{"compound": "Cd6 S1 Se2 Te3", "space_group": "P3m1, No. 156", "method": "DFT-PBEsol", "shear modulus (VRH average) [GPa]": 13.84, "polycrystalline Young's modulus (Hill) [GPa]": 37.76, "elastic stiffness coefficient c11 [GPa]": 65.21, "elastic stiffness coefficient c12 [GPa]": 38.86, "elastic stiffness coefficient c13 [GPa]": 33.33, "elastic stiffness coefficient c33 [GPa]": 75.68}
{"compound": "Al4 As2 Ge1 Se1", "space_group": "I-42m, No. 121", "method": "DFT-PBEsol", "remark": "doubtful", "harmonic mean of the directional hole effective masses [m_0]": 0.502}
{"compound": "Ag1 Cu5", "space_group": "F-43m, No. 216", "method": "DFT (LDA)", "mean atomic volume [A^3/atom]": 12.1}
{"compound": "CdCu2SiSe4", "space_group": "I-42m", "method": "MACE-MPA-0 (machine-learned potential)", "formation energy from the elements [eV/atom]": -0.39}
{"compound": "Bi1 Ga1 K2 O4", "space_group": "P2/m, No. 10", "method": "HISS+SOC", "mean atomic volume [A^3/atom]": 14.6}
{"compound": "Cl4 Pb1 Sr1", "space_group": "P4/mmm, No. 123", "method": "SevenNet-0 (machine-learned potential)", "shear modulus (VRH average) [GPa]": 11.03, "polycrystalline Young's modulus (Hill) [GPa]": 29.77, "elastic stiffness coefficient c11 [GPa]": 47.29, "elastic stiffness coefficient c12 [GPa]": 32.96, "elastic stiffness coefficient c13 [GPa]": 19.20, "elastic stiffness coefficient c33 [GPa]": 60.83}
{"compound": "Bi1 Cu2 In1", "space_group": "Pmmn, No. 59", "method": "DFT-HSE06", "calculated band-gap energy [eV]": 0.00}
{"compound": "Al5 Ga3 N8", "space_group": "P3m1, No. 156", "method": "DFT-HSE06", "calculated band-gap energy [eV]": 4.37}
{"compound": "Al2 Bi3 Ga2 P1", "space_group": "Amm2, No. 38", "method": "PET-OMat-S (machine-learned potential)", "remark": "without LO-TO splitting", "top zone-centre optical mode [cm⁻¹]": 359}
{"compound": "YLaAl4", "space_group": "F-43m", "method": "DFT-PBEsol", "formation energy from the elements [eV/atom]": -0.51}
{"compound": "Cu1 Ga1 Ir1 Pd1", "space_group": "F-43m, No. 216", "system": "biaxially strained by +1% in the (001) plane", "method": "rev-vdW-DF2", "mean atomic volume [A^3/atom]": 13.9}
{"compound": "Cd2 Ge1 Se4", "space_group": "I-42m, No. 121", "system": "biaxially strained by +0.8% in the (001) plane", "method": "DFT-r2SCAN", "strain component in the direction normal to (001) [%]": -1.102}
{"compound": "B6 Hf2 Ti1", "space_group": "P6/mmm, No. 191", "system": "lattice fixed to that of ScHf2B6", "method": "r²SCAN-L", "density of states within about 0.2 eV of the Fermi energy [states/eV per atom]": 0.121}
{"compound": "Co1 Ga1 Hf1 Mg1", "space_group": "F-43m, No. 216", "method": "SevenNet-l3i5 (machine-learned potential)", "shear modulus (VRH average) [GPa]": 20.32, "polycrystalline Young's modulus (Hill) [GPa]": 57.67, "elastic stiffness coefficient c11 [GPa]": 136.9, "elastic stiffness coefficient c12 [GPa]": 109.2, "elastic stiffness coefficient c44 [GPa]": 26.22, "Hill-averaged Poisson ratio": 0.419}
{"compound": "F6 Hf1 Na2", "space_group": "P-62m, No. 189", "method": "DFT-r2SCAN", "mean atomic volume [A^3/atom]": 11.1}
{"compound": "Ag2 B1 Ga1 S1 Se3", "space_group": "P1, No. 1", "system": "+2% biaxial strain in (001), no Poisson relaxation", "method": "PBEsol+D3(BJ)", "strain-induced change in total energy [meV/atom]": 7.782, "average of the two in-plane principal stresses (tension taken as positive) [GPa]": 3.095}
{"compound": "Al2 Cu2 O3 S1", "space_group": "Cm, No. 8", "method": "DFT-PBEsol", "formation energy from the elements [eV/atom]": -1.62}
{"compound": "Mg1 P3", "space_group": "R-3m, No. 166", "system": "lattice fixed to that of AlP3", "method": "DFT-PBEsol", "density of states within about 0.2 eV of the Fermi energy [states/eV per atom]": 0.481}
{"compound": "hexagonal WSi2", "space_group": "P6422, No. 181", "method": "DFT-r2SCAN", "remark": "without LO-TO splitting", "top zone-centre optical mode [cm⁻¹]": 422, "expt.": "WSi2 (I4/mmm): highest zone-centre phonon 450 cm⁻¹ (film, Raman scattering)"}
{"compound": "MnP-type NiSi", "system": "biaxially strained by +2% in the (100) plane", "method": "PET-OMAD-S (machine-learned potential)", "softest optical mode frequency at q = 0 (negative if unstable) [cm⁻¹]": 137.5}
{"compound": "TaNb2Cr2Mo", "space_group": "Cmmm", "system": "-1.2% biaxial strain in the (010) plane", "method": "DFT (LDA)", "mean atomic volume [A^3/atom]": 14.6}
{"compound": "Cd1 Ru2 Ti6 Zn3", "space_group": "I4mm, No. 107", "method": "DFT-PBEsol", "density [g cm⁻³]": 7.272, "avg. NN distance r_NN [angstrom]": 2.673, "cell parameter a [angstrom]": 4.350, "lattice parameter c [angstrom]": 19.25, "mean separation ⟨d⟩ between zinc and its 8 closest neighbors [angstrom]": 2.723, "mean separation ⟨d⟩ between cadmium and its 8 closest neighbors [angstrom]": 2.796}
{"compound": "Bi4 Se5 Te1", "space_group": "Cm, No. 8", "method": "BEEF-vdW", "formation energy from the elements [eV/atom]": -0.38}
{"compound": "Cl2 Fr1 K1", "space_group": "R-3m, No. 166", "method": "DFT-r2SCAN", "low-frequency dielectric constant": 5.5}